First-principles data

Q: What does DFT (PBEsol) give for intermetallic Ni3Cu4Al5 [Cmm2, orthorhombic]?
A: The V/N is 12.9 Å3/atom.

Q: What does DFT (PBEsol) give for intermetallic Li2CdPb [Fm-3m, cubic]?
A: The V/N is 19.0 Å3/atom.
Experiment gives it a volume of 18.71 Å³/atom (diffraction).

Task: estimate the GFN1-xTB (tight binding) result for Co3Ni2Si10 [C2/m] (-1.2% biaxial strain in the (001) plane).
Answer: V/N 14.0 Å3/atom

Q: What does rev-vdW-DF2 give for Sr2BiTaO6 [Pmm2]?
A: The V/N is 16.8 Å3/atom.